DFT results

Within HISS, NaLiHgSiSe4 (I-4, #82) is found to have a volume of 25.8 Å³ per atom.
NbNi3 (Pm-3n) was studied in r²SCAN-L, where its volume equals 12.5 Å³ per atom. As measured, NbNi3 (Pmmn) has a volume of 12.32 Å³/atom (diffraction).
HgBe2SSe2 (P3m1, #156) was studied in r²SCAN, where its volume equals 19.7 Å³ per atom.
Within PET-OMat-S (machine-learned potential), Cs2CdO2 (I4/mmm) is found to have a volume of 30.2 Å³ per atom.
Within r²SCAN+rVV10, AlS (aluminium monosulfide) (P63/mmc, #194) (at 3 GPa) is found to have a volume of 20.3 Å³ per atom.
Within PBEsol, AlPt2In (Pmm2) is found to have a volume of 18.2 Å³ per atom.
Within r²SCAN+D3(BJ)-ATM, Ca3Nb2O8 (C2/m) is found to have a volume of 14.4 Å³ per atom.
CuO (copper monoxide) (P42/mmc, #131) was studied in r²SCAN+D4, where its volume equals 10.7 Å³ per atom. Experiment gives CuO (C2/c) a volume of 10.11 Å³/atom (diffraction).